Computed values

Fe3Co2Pd (space group Cmmm) / PBE / calculated bandgap: 0.00 eV
(110) TaTiC2 surface (space group P4/mmm), slab thickness = 8.8 Å / PET-OMAD-S (machine-learned potential) / specific surface energy: 1.82 J/m2
(010) Ge2Sb2Te5 surface (space group Cm), slab thickness = 6.1 Å / HSE06 / calculated Eg^dir: 0.995 eV [expt.: bulk Ge2Sb2Te5 (alloy, P-3m1): optical gap = 0.5 eV (optical absorption edge)]
A15 Mo3Os (space group Pm-3n), neutral Os-on-Mo antisite, 32-site supercell / r2SCAN / average displacement of first-nearest-neighbor atoms away from the defect site: -0.005 Å / largest host-atom relaxation distance: 0.035 Å
TiTaAgAl3 (space group Amm2), neutral Al vacancy (site 2 of 3), 36-atom simulation cell, with respect to the elemental phases / PBE / ΔEf: 2.30 eV
MoSeTe (space group Pm), Br substitutional on Se (site 1 of 4), substituted fraction x = 1/8 / r²SCAN+D3(BJ) / ΔE_sub: -0.35 eV
chalcopyrite CuGaSe2 (space group I-42d) / LDA (remark: doubtful: it includes the strain energy of another functional's geometry) / formation enthalpy: -0.39 eV atom⁻¹ [expt.: formation enthalpy = -316.6 kJ/mol, or -0.8203 eV/atom]
2H-TaS2 (space group P63/mmc), sheet, 3 layers / PBE+D3(BJ) / WF: 5.96 eV [expt.: TaS2 (P63/mmc): work function = 5.6 eV]
(11-20) ScCuTe2 surface (space group P3m1), slab thickness = 6.3 Å / MACE-MPA-0 (machine-learned potential) / specific surface energy: 0.42 J/m2
fluorite CdF2 (space group Fm-3m), (111) surface, 6.2 Å film / r2SCAN / electron affinity: 4.62 eV [expt.: CdF2 (fluorite, Fm-3m): electron affinity = 4 eV (single crystal, photoemission yield)]
(010) HgP4 surface (space group P21/c), slab thickness = 10.4 Å / r2SCAN / electron affinity: 4.42 eV
NbTa3O8 (space group C2/m) / PBEsol / average DOS within approximately ±0.4 eV of the Fermi level: 0.412 states/eV per atom
AgCl (space group R-3m), S substitutional on Cl, +2.4% (111) epitaxial strain, dopant fraction 1/16 / PBE (remark: doubtful: it includes the strain energy of another functional's geometry) / ΔE_sub: 1.23 eV
TaNbWSe4S2 (space group Cm) / PBE+D3(BJ) / mass per unit volume: 7.765 g/cc / mean NN distance: 2.490 Å / unit cell dimension a: 15.85 Å / unit-cell edge length b: 3.334 Å / lattice constant c: 7.240 Å / angle between the a and c axes of the conventional cell: 110.5 deg
SnC (space group P3m1), B substitutional on C (site 1 of 3), substituted fraction x = 1/12 / r2SCAN / ΔE_sub: -1.27 eV
Ta2NiSe5 (space group Cmcm), nanosheet, 2 ML / PBE+D3(BJ) / cleavage energy Ecl: 0.52 J/m2
L12 Pd3Au (space group Pm-3m) / EAM (force field) / G_Hill: 41.52 GPa / Hill-averaged Young's modulus: 115.8 GPa / ΔH_mix from the Fm-3m end members Pd and Au: -29.40 meV/atom / ν (Hill average): 0.394 / polycrystalline longitudinal sound velocity: 4.114 km s⁻¹ / polycrystalline transverse sound velocity: 1.720 km s⁻¹
Ti4CN3 (space group R-3m), neutral Ti vacancy (next to 3 C and 3 N), 32-atom cell / PBE / average displacement of first-nearest-neighbor atoms away from the defect site: 0.066 Å / largest host-atom relaxation distance: 0.091 Å
Ge2SiC (space group Pmn21), neutral interstitial H, 32-atom simulation cell, with respect to the elemental phases / PBEsol / ΔEf: 0.28 eV
Li3AgH4F8 (space group R-3m) / PBEsol / G_Hill: 14.78 GPa / Hill-averaged Young's modulus: 40.13 GPa / elastic stiffness coefficient c11: 62.71 GPa / elastic stiffness coefficient c12: 28.70 GPa / elastic stiffness coefficient c13: 32.30 GPa / elastic stiffness coefficient c33: 133.9 GPa
YNi2Pt3 (space group Cmmm) / LDA / magnetic moment: 0.00 μB per atom
TaSnSe4 (space group P-3m1), As substitutional on Se (next to 3 Sn), substituted fraction x = 1/16 / optB88-vdW / average DOS within approximately ±0.4 eV of the Fermi level: 0.400 states/eV per atom
(110) YScN2 surface (space group P4/mmm), slab thickness = 11.8 Å / PBE / mean NN distance: 2.282 Å / separation of the film's two opposite outermost atomic planes: 9.544 Å / shortest interatomic contact: 2.164 Å
W2Mo2S7Se (space group Pm) / optB88-vdW / calculated bandgap: 0.78 eV
ZrSnSe4 (space group P2/m) / PBE+D3(BJ) / formation enthalpy: -0.80 eV atom⁻¹
W2S3O3 (space group Fmmm) / PBEsol / average DOS within approximately ±0.4 eV of the Fermi level: 0.313 states/eV per atom
RePtS2Te2 (space group Imm2) / PET-MAD-S 1.6 (machine-learned potential) / B0: 44 GPa
awaruite (Ni3Fe), (111) face, slab thickness = 6.1 Å / PBE / mean NN distance: 2.471 Å / separation of the film's two opposite outermost atomic planes: 4.035 Å / shortest interatomic contact: 2.466 Å
Ta4N4SeS3 (space group I4mm) / PBEsol / average volume per atom: 12.8 Å3/atom
W2S3Se (space group Cm), nanosheet, 1-layer-thick film / HSE06@PBE / calculated Eg^dir: 2.311 eV
(110) Li3Ag surface (space group Fm-3m), slab thickness = 4.5 Å / PBE+D4 (remark: doubtful) / average DOS within approximately ±0.2 eV of the Fermi level: 0.404 states/eV per atom
HfRu, (110) thin film, thickness of about 9 Å, with substitution of the outermost Hf by Al / vdW-DF-cx / average DOS within approximately ±0.2 eV of the Fermi level: 0.556 states/eV per atom